Computed values

Compound; Space group; System; Functional; Result; measured
zircon-type lutetium orthovanadate; I41/amd; -; DFT (PBE); average volume per atom 13.1 Å^3/atom; volume = 12.80 Å³/atom (298 K, diffraction)
Cu5Ta2S8 (copper tantalum sulfide); I-4m2; -; r²SCAN+rVV10; "calculated density 5.36 g cm⁻³; formation energy with respect to competing phases 37 meV per atom; cohesive energy 4.81 eV per atom; DOS at the Fermi level 0.51 per eV per atom"; -
SrZrN2 (strontium zirconium nitride); P4/nmm; -; hybrid DFT (HSE06); magnetic moment per atom 0.00 Bohr magnetons per atom; -
MgZnVO4 (magnesium zinc vanadium oxide); P4122; -; r²SCAN+U; ΔEf -2.45 eV per atom; -
Fe4Ga3AlO12 (iron gallium aluminum oxide); Pm; -; r²SCAN+U; "maximum atomic magnetic moment μ_max 3.92 Bohr magnetons; magnetisation μ0M 0.00 T; energetic preference for ferromagnetism over the lowest-lying alternative ordering -238.9 meV per magnetic atom"; -
ThRu2B2 (thorium ruthenium boride); Fddd; -; DFT (r2SCAN); magnetic moment per atom 0.00 Bohr magnetons per atom; -
NbTcN (niobium technetium nitride); P4/nmm; spin polarisation off; DFT (r2SCAN); "calculated density 9.44 g cm⁻³; cohesive energy 6.70 eV per atom; DOS at the Fermi level 0.467 per eV per atom"; -
HoV2Ru4Ge2; P4/mmm; -; DFT (PBE); ΔEf -0.48 eV per atom; -
Li3BiF6 (lithium bismuth fluoride); P-1; gap: HSE06, wavelength: 589, thickness: 500; r²SCAN with independent particles and HSE06's gap, at long wavelengths; "static refractive index in the independent-particle approximation 1.63; zero-frequency birefringence at the independent-particle level 0.025"; -
NaPt2P (sodium platinum phosphide); P4/nmm; -; DFT (r2SCAN); ΔEf -0.47 eV per atom; -
ScCe2B6C3; P6/mmm; -; DFT (r2SCAN); ΔEf -0.66 eV per atom; -
CaBeC2O6; P-4; -; DFT (r2SCAN); magnetic moment per atom 0.00 Bohr magnetons per atom; -
ScV2B4C; P63/mmc; no spin; DFT (r2SCAN); "calculated density 4.75 g cm⁻³; cohesive energy 6.49 eV per atom; DOS at the Fermi level 0.41 per eV per atom"; -
NaCuTi2O6; Cmmm; -; DFT (r2SCAN); magnetic moment per atom 0.00 Bohr magnetons per atom; -
Bi8Te3 (bismuth telluride); R-3m; -; vdW-DF3-opt2; ΔEf -0.10 eV per atom; -
alpha-rhombohedral boron; -; -; DFT (r2SCAN); ΔEf 0.00 eV per atom; B (amorphous): formation enthalpy = 3.8 kJ/mol (298 K)
CsSnI3; C2/m; -; r²SCAN+rVV10; "calculated density 4.51 g cm⁻³; formation energy with respect to competing phases 59 meV per atom; cohesive energy 2.73 eV per atom"; -
BaY2S4 (barium yttrium sulfide); Cmcm; -; r²SCAN+rVV10; relative mass loss Δm/m0 for the first S removal step 7.2 %; -
KBeSb (potassium beryllium antimonide); P63/mmc; -; r²SCAN+rVV10; ΔEf -0.36 eV per atom; -
HoSBr; Pmmn; -; r²SCAN+rVV10; "elastic shear modulus 19 GPa; elastic modulus 45 GPa"; -
Rb2CuTaS4 (rubidium copper tantalum sulfide); C2; -; DFT (r2SCAN); ε_elec from r2SCAN 4.03; -
Cs4Ag2F13 (cesium silver fluoride); P4/mmm; -; r²SCAN+rVV10; average volume per atom 18.6 Å^3/atom; -
BiCuIn2Te2 (bismuth copper indium telluride); I-4m2; -; hybrid DFT (HSE06); theoretical bandgap energy 0.00 eV; -
CsFe2F7 (cesium iron fluoride); Immm; -; r²SCAN+U; "calculated density 3.82 g cm⁻³; formation energy with respect to competing phases 16 meV per atom"; -